When bulk Bi2 Se2 Te1 (alloy, R-3m) is measured, the band gap is 0.25 eV (ARPES at 10-80 K). Calculations on a freestanding sheet of Bi2 Se2 Te1 (#160) (1 layer) with GW (G0W0@PBEsol) yield a calculated energy band gap of 1.4 eV.